Computed values

Within GAM, a neutral Sn antisite on the Pd site (site 2 of 3) in Ca2Pd4Ga3Sn intermetallic (space group P-4m2) (relative to the pure elements, supercell of 30 atoms) (remark: doubtful: it includes the strain energy of another functional's geometry) is found to have an E_f of 1.52 eV.
A Co atom occupying a Ru lattice site in RuIr3 intermetallic (space group I4/mmm) (on 1 of 8 sublattice sites) was studied in HISS, where its average DOS within approximately ±0.4 eV of the Fermi level equals 0.547 states/eV per atom, its near-EF spin polarization equals -3.56 % and its maximum site-projected spin moment equals 2.468 μB.
Within MACE-MPA-0 (machine-learned potential), ScNi3Ga2 (space group P63/mmc) is found to have a GH of 56.99 GPa, an E_VRH of 149.0 GPa, a single-crystal elastic constant C11 of 225.8 GPa, a single-crystal elastic constant C12 of 106.1 GPa, a single-crystal elastic constant C13 of 81.05 GPa and a single-crystal elastic constant C33 of 182.7 GPa.
Within r2SCAN, an AlAs2B(100) slab (space group P-4m2) (slab thickness = 12.8 Å) is found to have an average nearest-neighbor distance ⟨dNN⟩ of 2.212 Å, a slab thickness between the outermost nuclei of 11.99 Å and a shortest interatomic contact of 2.008 Å.
Within AM05, the (110) face of Ca2Ta2O7 (calcium tantalum oxide) (space group C2/m) (slab thickness = 10.9 Å) is found to have an E_vac − E_VBM of 6.20 eV.
Sr2LaMn2O7 (space group I4/mmm) was studied in PBEsol, where its average DOS within approximately ±0.4 eV of the Fermi level equals 0.148 states/eV per atom, its near-EF spin polarization equals 23.34 % and its maximum site-projected spin moment equals 2.798 μB. Experiment gives it an ordered moment of 2.63 μB (bilayer Ruddlesden-Popper, tetragonal, type-A AFM, for Mn, 20 K, single crystal neutron diffraction).
Within HSEsol, the (0001) face of MoRu2 intermetallic (space group P6_3/mmc) (slab thickness = 6.5 Å) is found to have a calculated E_gap of 0.00 eV.
The (100) surface of Rb2PdN2O4Cl2 (space group Cmce) (7.6 Å film) was studied in TASK, where its CBM depth below vacuum equals 2.57 eV.